Computed values

Crystal	Space group	System	lab value	Method	Remark	Result
CaCu2Al2	I4/mmm	(100) surface, 6.2 Å film	-	PBEsol	-	work function 3.75 eV
Mg4CuIn	C2/c	Zn substituting for Mg (13-fold site), 1 in 16	-	HISS	-	near-Fermi-level density of states (DOS, window half-width ≈ 0.4 eV) 0.299 states/eV per atom
Au₇Zn₂Ga₂	Imm2	(010)-oriented surface, t_film = 12.4 Å	-	r2SCAN	-	⟨dNN⟩ 2.638 Å; extent of the slab's atomic coordinates along the surface normal 10.91 Å; shortest interatomic distance 2.608 Å
BeCu₂GeSe₄	I4̄2m	P_Se defect, site fraction 1/16	-	PBEsol+D3(BJ)	-	near-Fermi-level density of states (DOS, window half-width ≈ 0.4 eV) 0.271 states/eV per atom
Fe5PtPdNi3	P4mm	-	-	PBEsol+DMFT	-	largest screened d-shell local moment in the paramagnetic phase 2.506 μB; max. instantaneous d moment 2.754 μB
TiNiAl₆	C2	-	-	PBEsol	-	near-Fermi-level density of states (DOS, window half-width ≈ 0.4 eV) 0.416 states/eV per atom
IrAu₂Zn₅	I4/mmm	(100)-oriented surface, t_film = 8.0 Å	-	r2SCAN	-	⟨dNN⟩ 2.547 Å; shortest interatomic distance 2.479 Å
HfRhCoIn	I-4m2	-	-	r2SCAN	-	lattice constant a 4.502 Å; cell length c 6.355 Å
TiNb₂C	P6₃/mmc	(101̄0)-oriented surface, t_film = 5.3 Å	-	HISS	-	work function 3.61 eV
KMnF3	I4/mcm	-	KMnF3 (Pm-3m): volume = 14.68 Å³/atom (240 K, diffraction)	PBEsol	not the ground state	mean atomic volume 14.5 Å³/atom
Hf₂PdGe₂	P4/mbm	-	-	LDA	-	near-Fermi-level density of states (DOS, window half-width ≈ 0.2 eV) 0.415 states/eV per atom
YFeF6	Fm-3m	(110) surface, 8.7 Å film	-	r2SCAN	-	⟨dNN⟩ 1.953 Å; extent of the slab's atomic coordinates along the surface normal 8.379 Å; shortest interatomic distance 1.784 Å